DFT (r2SCAN) gives Mo13As2 in I4/mmm, No. 139 a V/N of 15.7 Å³ per atom. r2SCAN+rVV10 predicts that RbSbO3 in Pn-3 (no spin) has a V/N of 15.3 Å³ per atom. DFT (r2SCAN) predicts that Co2SiP5 in C2/m, No. 12 has a V/N of 14.5 Å³ per atom. DFT (r2SCAN) gives YGe3 in R-3m, No. 166 a V/N of 22.2 Å³ per atom. r2SCAN+rVV10 gives ZrCu2As2 in P63/mmc, No. 194 a V/N of 17.0 Å³ per atom. DFT (r2SCAN) gives Sc2TiO5 in Cmcm, No. 63 a V/N of 12.5 Å³ per atom. When BaFe2(P2O7)2 (P-1) is measured, the volume is 13.36 Å³/atom (295 K, diffraction). hybrid DFT (HSE06) gives BaFe2(P2O7)2 in P-1, No. 2 a V/N of 13.7 Å³ per atom. hybrid DFT (HSE06) gives Ni3GaN in Pm-3m, No. 221 a V/N of 10.4 Å³ per atom. r2SCAN+rVV10 predicts that TeSe2 in Pbca, No. 61 has a V/N of 31.1 Å³ per atom. r2SCAN+U gives PdTi11O24 in Pmmm, No. 47 a V/N of 10.5 Å³ per atom. r2SCAN+rVV10 predicts that Ag2CdGeSe4 in Pc, No. 7 has a V/N of 26.0 Å³ per atom. r2SCAN+rVV10 gives In4SiTe4 in Pa-3 a V/N of 32.0 Å³ per atom. DFT (r2SCAN) gives CsTi18Mo3C18O6 in P-62m, No. 189 a V/N of 11.6 Å³ per atom. DFT (r2SCAN) predicts that NiIrSb2 in Pnnm, No. 58 has a V/N of 18.4 Å³ per atom. r2SCAN+rVV10 predicts that Sc3Ge6SbTe12 in P-1 has a V/N of 28.9 Å³ per atom. In experiments on CdS (F-43m), the volume is 24.81 Å³/atom (diffraction). r2SCAN+rVV10 gives zinc-blende CdS in F-43m a V/N of 25.0 Å³ per atom.